Calculated properties

When AgInTeS (I212121) is calculated with PET-MAD-S 1.6 (machine-learned potential), the E_form is -0.46 eV per atom.

When La2IrPd (P21/m) is calculated with PBEsol, the E_form is -0.73 eV per atom.

When In2V2O7 (C2/m) is calculated with r²SCAN, the E_form is -2.27 eV per atom.

We ran r²SCAN on MoSi4Ti5 (P4/m) and found that its E_form is -0.79 eV per atom.

When Hf2Rh3TaZn6 (Cmm2) is calculated with r2SCAN+SOC, the E_form is -0.37 eV per atom.

We ran MACE-MPA-0 (machine-learned potential) on AsNbP2Ta2 (Amm2) and found that its E_form is -0.80 eV per atom.

We ran r²SCAN on Co2Ni3Si10 (I4/mmm) and found that its E_form is -0.42 eV per atom.

We ran r²SCAN on IrRu3W4 (Fmm2) and found that its E_form is 0.00 eV per atom.

When AlAsGaSb (Cmmm) is calculated with PET-OMAD-S (machine-learned potential), the E_form is -0.16 eV per atom.

We ran SG4 on ordered Hf0.2Zr0.8C (I4/mmm) (remark: doubtful: it includes the strain energy of another functional's geometry) and found that its E_form is -0.93 eV per atom.

When La4AlSbSeS (P-1) is calculated with HSE06, the E_form is -1.54 eV per atom.

When Hf3S2Se6Zr (Pm) is calculated with rVV10, the E_form is -1.39 eV per atom.

When Ga2Se5 (C2/m) is calculated with r2SCAN+D3(BJ), the E_form is -0.46 eV per atom.

When AlMoTiW (F-43m) is calculated with LDA (remark: doubtful: it includes the strain energy of another functional's geometry), the E_form is -0.12 eV per atom.

When GeO8Pb3 (P2) is calculated with PBEsol, the E_form is -1.09 eV per atom.

We ran PBEsol on Al5AsBi3InP2 (P1) and found that its E_form is -0.10 eV per atom.

We ran r²SCAN on O4TiW (P21212) and found that its E_form is -2.59 eV per atom.

When CsRbAg6Te4 (C2/m) is calculated with LDA (remark: doubtful: it includes the strain energy of another functional's geometry), the E_form is -0.20 eV per atom.

Measurements on SmFeO3 (Pnma) find a formation enthalpy of -1355 kJ/mol (298.15 K, solid-state electrochemical cells and DSC). We ran PBEsol on samarium orthoferrite (SmFeO3) (Pnma) and found that its E_form is -2.30 eV per atom.

When Ca4CdCu3O8 (I4/mmm) is calculated with AM05 (remark: doubtful: it includes the strain energy of another functional's geometry), the E_form is -1.82 eV per atom.

When aluminium niobate (AlNbO4) (C2/c) is calculated with LDA (remark: doubtful: it includes the strain energy of another functional's geometry), the E_form is -3.19 eV per atom.

We ran r2SCAN+rVV10 on YCo2BGe (I4mm) and found that its E_form is -0.51 eV per atom.

When Co3IrNb2 (P63/mmc) is calculated with LDA (remark: doubtful: it includes the strain energy of another functional's geometry), the E_form is -0.33 eV per atom.

When BiIrSb (P21/c) is calculated with SCAN+rVV10 (remark: doubtful: it includes the strain energy of another functional's geometry), the E_form is -0.25 eV per atom.

When CHf3 (P6322) is calculated with HSE06 (remark: doubtful: it includes the strain energy of another functional's geometry), the E_form is -0.49 eV per atom.

We ran PBEsol on Co4CrFe3 (Fmm2) and found that its E_form is 0.02 eV per atom.

When Co7Fe3 (P-6m2) is calculated with r²SCAN, the E_form is 0.06 eV per atom.

When HgSSeZn (Pm) is calculated with PBEsol, the E_form is -0.44 eV per atom.

We ran r²SCAN on BeGeP4SnZn (I-4) and found that its E_form is -0.28 eV per atom.

We ran HSE06 on NaNbO7ScV (P1) and found that its E_form is -2.86 eV per atom.

Experiment gives CoTi (Pm-3m) a formation enthalpy of -82.6 kJ/mol (298 K, direct synthesis calorimetry). We ran SevenNet-l3i5 (machine-learned potential) on CoTi (Pnma) and found that its E_form is -0.39 eV per atom.

When Sr4O2TeSe (Amm2) is calculated with r2SCAN+D4 (remark: doubtful: it includes the strain energy of another functional's geometry), the E_form is -2.51 eV per atom.